Computed values

crystal, symmetry, case, lab value, method, Drude plasma frequency [eV]
NaSrBiI2, "I4/mmm, tetragonal", -, -, "r2SCAN, from the optical spectrum", 2.79
Pt4Ge, "Cmmm, orthorhombic", "wavelength: 800, thickness: 10", -, "PBEsol, from the optical spectrum", 6.67
LiSrBi2Br, "P4/nmm, tetragonal", "wavelength: 633, thickness: 10", -, "PBEsol, from the optical spectrum", 6.12
Ba6PdPt, R-3, -, -, "r2SCAN, from the optical spectrum", 2.06
moncheite (PtTe2), -, -, "plasma energy = 3.43 eV (in the basal plane, at 10 K, from infrared reflectivity, on a single crystal)", "r2SCAN+rVV10, from the optical spectrum", 4.12
NbMoSeS2, "P-1, triclinic", -, -, "r2SCAN, from the optical spectrum", 1.61
SrRu2Ge2, I4/mmm, -, -, "r2SCAN, from the optical spectrum", 2.86
CaZnAl2, "Cmcm, orthorhombic", -, -, "r2SCAN, from the optical spectrum", 3.92
YCI, "C2/m, monoclinic", -, -, "r2SCAN, from the optical spectrum", 2.92
Ca2Sn5Sb, P4/mmm, -, -, "r2SCAN, from the optical spectrum", 6.22
LaB6, "Pm-3m, cubic", "wavelength: 1550, thickness: 10", "plasma energy = 4.3 eV (single crystal, conduction electrons, interband contribution separated, reflectivity)", "r2SCAN, from the optical spectrum", 5.54
AcB6, "Im-3m, cubic", -, -, "r2SCAN, from the optical spectrum", 6.97